{"compound": "tetragonal BeCu2SnTe4", "space_group": "I-4", "method": "DFT-r2SCAN", "G [GPa]": 27, "E [GPa]": 70}
{"compound": "tetragonal CaSbSc", "space_group": "P4/nmm", "system": "(001) facet, slab: large", "method": "BEEF-vdW, on RPBE's structures", "E_ads(O) from BEEF-vdW [eV]": -0.84}
{"compound": "ZrTa3Ge4", "space_group": "Pm-3m", "system": "no spin", "method": "DFT-r2SCAN", "formation enthalpy [eV/atom]": -0.1}
{"compound": "K3GeTe3", "space_group": "C2/c", "system": "(010) surface", "method": "the study of adsorption in HSE06 (starting from r2SCAN+rVV10's structures)", "CO adsorption energy (HSE06) [eV]": -0.14}
{"compound": "orthorhombic Ca26CuF54", "space_group": "Immm", "method": "DFT-r2SCAN", "volume [A^3/atom]": 13}
{"compound": "Hf3InN", "space_group": "Cmcm", "system": "(021) surface", "method": "DFT-PBEsol", "surface energy per unit area [J m⁻²]": 2.1}
{"compound": "orthorhombic CuS3Sb", "space_group": "Pnma", "method": "r2SCAN+rVV10", "magnetic moment [Bohr magnetons per atom]": 0.0}
{"compound": "monoclinic HfTe3Tl2", "space_group": "P21/m", "method": "DFT-HSE06", "volume [A^3/atom]": 35}
{"compound": "orthorhombic IrNaO4Y", "space_group": "Pnma", "system": "neutral V_O defect", "method": "DFT-r2SCAN", "ΔM_tot per vacancy [μ_B]": 0.21}
{"compound": "Li2Ho2Zn15", "space_group": "R-3m", "method": "r2SCAN+rVV10", "G [GPa]": 53, "E [GPa]": 133}
{"compound": "L21 AlHfRh2", "system": "(110) facet", "method": "DFT-r2SCAN", "remark": "on (110), next to Hf and Rh", "r2SCAN final-state (FS) energy of CH4 split into neighbouring adsorbates [eV]": -0.29}
{"compound": "rhombohedral MgNi4O8", "space_group": "R3m", "method": "r2SCAN+U", "formation enthalpy [eV/atom]": -1.1}
{"compound": "hexagonal BLaNi4", "space_group": "P6/mmm", "measured": "volume 13.90 Å³/atom (diffraction)", "method": "DFT-r2SCAN", "volume [A^3/atom]": 13}
{"compound": "orthorhombic AlIrY", "space_group": "Pnma", "system": "(112) facet", "method": "DFT-r2SCAN", "surface energy per unit area [J m⁻²]": 1.5}
{"compound": "thortveitite-type Mn2O7P2", "space_group": "C2/m", "measured": "volume 11.45 Å³/atom (diffraction)", "method": "r2SCAN+U", "volume [A^3/atom]": 12}
{"compound": "Mg6GeO8", "space_group": "Fm-3m", "method": "DFT-r2SCAN", "density [g/cm3]": 3.90, "energy relative to competing phases [meV per atom]": 11, "E_coh [eV/atom]": 5.23}
{"compound": "orthorhombic LaNO2Ti", "space_group": "I212121", "method": "a search for surface states (r2SCAN)", "remark": "may differ on a face or cut of like energy", "theoretical extent of unoccupied surface states into the band gap [eV]": 0.00, "theoretical band gap narrowing due to occupied surface states [eV]": 0.05, "theoretical total in-gap energy width of surface states [eV]": 0.05}
{"compound": "spinel Cr2CuTe4", "system": "(100) facet", "method": "DFT-r2SCAN", "surface energy per unit area [J m⁻²]": 0.6}
{"compound": "tetragonal ordered CdGe0.5Si0.5As2", "space_group": "I-4", "method": "r2SCAN+rVV10", "bulk modulus B [GPa]": 67}
{"compound": "gamma-MoC", "space_group": "P-6m2", "method": "DFT-r2SCAN", "area fraction of {0001} facets in the Wulff shape [%]": 3.2}
{"compound": "triclinic Bi8CuO28Si7", "space_group": "P1", "method": "DFT-r2SCAN", "remark": "the magnetic order is undecided", "magnetic moment [Bohr magnetons per atom]": 0.1}
{"compound": "tetragonal Cs2NpO4", "space_group": "I4/mmm", "method": "r2SCAN+U", "energy cost of O2 loss [eV per molecule]": 6.19, "weight fraction released as O2 in the first step [%]": 1.4}
{"compound": "Mn5Ga2Si", "space_group": "C2/m", "method": "DFT-r2SCAN", "formation enthalpy [eV/atom]": -0.2}
{"compound": "trigonal In36IrSe17Te18", "space_group": "P3m1", "method": "r2SCAN+rVV10", "bulk modulus B [GPa]": 31}